* Ta2Cr2C3 (tantalum chromium carbide) (C2/m, #12): DFT-PBEsol bulk modulus 269 GPa
* Na3HfNbSi3O12 (Cc), (10-1) surface: DFT-r2SCAN surface energy 1.10 J/m2
* intermetallic V7Rh (Im-3m, #229): DFT-r2SCAN bulk modulus 213 GPa
* In5Bi3 (I4/mcm): DFT (LDA) volume 27.0 Å³/atom
* rock salt nickel oxide: DFT-HSE06 highest vibration at Γ, without the longitudinal shift, in HSE06 382 cm⁻¹, scattering efficiency of the strongest Raman line above 50 cm⁻¹ in HSE06 0.0 10⁻⁹ per cm and steradian, scattering efficiency of all the Raman lines above 50 cm⁻¹, longitudinal ones aside, in HSE06 0.0 10⁻⁹ per cm and steradian [lab value: highest zone-centre phonon = 399 cm⁻¹ (at room temperature, by infrared reflectivity, on a single crystal)]
* intermetallic Mg2ZrIn3(151) surface (Cmmm, #65): DFT-r2SCAN surface energy 0.91 J/m2
* TiNb3O6 (titanium niobium oxide) (R-3, #148), gap: HSE06, wavelength: 589, thickness: 500: an independent-particle absorption spectrum (r2SCAN, shifted to HSE06's gap) computed height of the onset of absorption above the band gap 0.17 eV, refractive index at 589 nm 3.53, birefringence at 589 nm 0.398
* In2GeTe4 (I-4, #82): r2SCAN+rVV10 lowest optical vibration at Γ 23 cm⁻¹, top vibration frequency 177.4 cm⁻¹
* CuAlGeSe4 (I-4, #82): DFT-r2SCAN formation energy -0.57 eV/atom
* ZnMn2Te4 (Fd-3m): r2SCAN+DMFT at 600 K with no U on the anions and a fixed double counting daylight transmittance of a metal's 10 nm film by DMFT 40 %, paramagnet's gap in DMFT's optics 0.0 eV, weight of the conductivity under 0.5 eV by DMFT, as a share of the bands' 100 %, absorption coefficient at 5000 nm by DMFT 20.0 per μm, reflectance at 5000 nm by DMFT 78 %, solar absorptance of a flat surface by DMFT 56.4 %
* Ag2CuFeO4 (silver copper iron oxide) (P2/m, #10): r2SCAN+U computed least direct gap 0.45 eV
* intermetallic Ca2Pt2Ag (Immm, #71): DFT-r2SCAN magnetic moment 0.00 μB/atom
* intermetallic Y5Al (C2/m, #12), gap: HSE06, wavelength: 365, period: 100, width: 30, height: 150: Meep, on r2SCAN+rVV10 wire-grid extinction ratio at 365 nm 23.0 dB, wire-grid transmittance at 365 nm 66 %
* P2-sodium cobalt oxide (P63/mmc, #194): r2SCANh magnetic moment 0.00 μB/atom
* CsRe3O6F10 (P-1, #2): an independent-particle absorption spectrum (r2SCAN, shifted to HSE06's gap) computed height of the onset of absorption above the band gap 0.29 eV, birefringence at 589 nm 0.196, refractive index at 589 nm 1.74
* α-tin monosulfide: HSE06, on the structure from optB88-vdW, of the electrons alone, at long wavelengths refractive index in HSE06 3.439, birefringence in HSE06 0.217 [lab value: SnS (Pnma): refractive index = 3.6 (single crystal, doped, infrared reflectivity)]